alpha′-Ag3In in Pm-3m, under 15 GPa pressure by CHGNet 0.3.0 (machine-learned potential) => average volume per atom 16.9 Å³/atom [observed: Ag3In (Pm-3m) at ambient pressure: volume 17.79 Å³/atom (diffraction)]
HfZrTi2O8 in C222, +3% axial strain along [010] at fixed cross-section by DFT-PBEsol => computed band-gap energy 2.29 eV
ScAl3O6 in R3, +1.2% axial strain in the [0001] direction by MACE-MPA-0 (machine-learned potential) => elastic strain energy 1.210 meV atom⁻¹, tension-positive uniaxial stress 3.421 GPa
IrWO5 in Amm2 by DFT-r2SCAN => net magnetization 0.00 Bohr magnetons per atom
MnFe3Ni4 in I4/mmm by WC => net magnetization 1.73 Bohr magnetons per atom
gallium phosphide by GW (G0W0@PBE) => computed smallest valence-to-conduction band gap at the same k-point 2.791 eV [observed: smallest direct gap 2.9 eV (sphalerite)]
Ge2SiC in Cm, +4.5% uniaxial strain along [001], other dimensions held by vdW-DF-cx => electronic density of states near the Fermi level (within about 0.2 eV) 0.097 states/eV per atom
LaAlTa2O8 in P2 by PBE0 => computed smallest valence-to-conduction band gap at the same k-point 6.035 eV
HfSi3C2Ge2 in Pm by SevenNet-l3i5 (machine-learned potential) => ΔEf -0.01 eV/atom
Pb3ZrNb2O9 in Pm, keeping the Pb3ZrTi2O9 lattice by DFT-PBEsol => mean nearest-neighbour (NN) spacing 2.105 angstrom, average first-shell bond length around the Nb site 2.002 angstrom
In2AlSb3 in I-4m2 by DFT-PBEsol => Voigt–Reuss–Hill shear modulus 23.24 GPa, Young's modulus E in the Hill approximation 59.72 GPa, single-crystal elastic constant C11 82.26 GPa, single-crystal elastic constant C12 21.33 GPa, single-crystal elastic constant C13 35.73 GPa
NbW in Cmmm by DFT-r2SCAN => electronic density of states near the Fermi level (within about 0.2 eV) 0.644 states/eV per atom, mean magnitude of the group velocity on the Fermi surface 7.265 10⁵ m/s
HfSSe in C2/m, under 4.5 GPa pressure by PBE+D3(BJ) => unit cell dimension a 12.84 angstrom, lattice constant b 3.580 angstrom, c lattice constant 6.192 angstrom, density ρ 7.658 g/cc, mean nearest-neighbour (NN) spacing 2.553 angstrom, min. Hf–1NN distance 2.515 angstrom
MgZnSe2 in P3m1, +2.4% biaxial strain in the (0001) plane by GW (G0W0@PBE) => computed smallest valence-to-conduction band gap at the same k-point 2.431 eV
CdZnSSe in P3m1, -1.2% biaxial strain in the (0001) plane by PBE+D3(BJ) => computed band-gap energy 1.19 eV [observed: Cd0.5Zn0.5S0.5Se0.5 (wurtzite, P63mc): band gap 2.45 eV (film, 300 K, optical transmission)]
Ba2CuO2Cl in R-3m, (0001) in-plane biaxial strain of -2% by DFT-PBEsol => out-of-plane strain normal to (0001) 2.072 %
calcium chromite in Pnma by PBE+U => unit cell dimension a 9.190 angstrom, lattice constant b 3.033 angstrom, c lattice constant 10.78 angstrom [observed: a = 9.094, b = 2.96, c = 10.639 Å (diffraction, on the paper's own axes)]
Co4Cu in Cm by SevenNet-0 (machine-learned potential) (remark: without LO-TO splitting) => highest optical phonon frequency at Γ 254 cm-1
Ge6STe5 in P1, ε_biax = +1.5% in the (001) plane, all other strains zero by HSE06@PBE => computed band-gap energy 0.78 eV
Al5Ga3N8 in P-4 by PBE+D4 => average volume per atom 10.8 Å³/atom
TiPtS2Se2 in P-3m1, ε_biax = +3% in the (0001) plane, all other strains zero by r2SCAN+rVV10 (remark: doubtful) => electronic density of states near the Fermi level (within about 0.2 eV) 0.242 states/eV per atom
InTiO3 in Pm-3m by revPBE => average volume per atom 12.2 Å³/atom
KAgTe in P4/nmm by DFT-PBEsol => me* 0.13 m_0
In2AlGaN4 in P3m1, +1.6% axial strain along [11-20] at fixed cross-section by PBE0@PBE => computed band-gap energy 2.28 eV